* CsCl-type AlFe(110) surface, 6.0-Å-thick slab: GGA-PBE DOS within ~0.2 eV of E_F 1.239 states/eV per atom, DOS spin polarization near E_F -68.62 %, largest local spin magnetic moment μ_spin 1.994 μ_B
* ordered GaTe₀.₅Se₀.₅ [P3m1], ultrathin sheet, 2-layer: PBE+D3 E_vac − E_CBM 3.93 eV
* wurtzite InN [P63mc]: GGA-PBEsol mean atomic volume 15.5 Å3/atom [experimental value: volume = 15.39 Å³/atom (diffraction)]
* 1T-NbSe₂ [P3̄m1], bismuth-on-niobium substitution (Bi_{Nb}), doped with 25% bismuth: rSCAN DOS within ~0.4 eV of E_F 0.399 states/eV per atom
* ordered GeS₀.₅Se₀.₅ [Pmc2₁], ultrathin sheet, 1-layer slab: DFT-LDA cleaving energy 0.49 J m⁻²
* ordered CuBr₀.₅I₀.₅ [P3m1]: GFN1-xTB (tight binding) calculated band gap 2.31 eV
* ordered W₀.₅Mo₀.₅Te₂ [P2₁/m]: r2SCAN meta-GGA calculated band gap 0.00 eV
* AuSb₂ (gold antimonide) [Pa3̄], (001) surface, 10.2-Å-thick slab: GGA-PBEsol DOS within ~0.2 eV of E_F 0.387 states/eV per atom
* alpha-quartz SiO₂(0001) surface, 18.4-Å-thick slab: GGA-PBE surface energy γ 2.17 J m⁻² [experimental value: SiO2 (quartz, P3121): mean surface energy = 0.78 J/m² (powder)]
* GeSi2N4 [Pm], neutral Ge vacancy (site 2 of 2), 28-atom cell: GGA-PBEsol total spin moment per cell 3.99 μ_B, largest local spin magnetic moment μ_spin 0.944 μ_B
* ordered Hf₀.₅Zr₀.₅SiO₄ [I4̄m2], neutral silicon-site vacancy (V_{Si}) (site 1 of 2), 36-atom supercell, elemental reference states: revPBE (remark: doubtful: it includes the strain energy of another functional's geometry) E_form 13.88 eV
* W2MoSi3Ge3 [C2]: GGA-PBE formation energy -0.10 eV per atom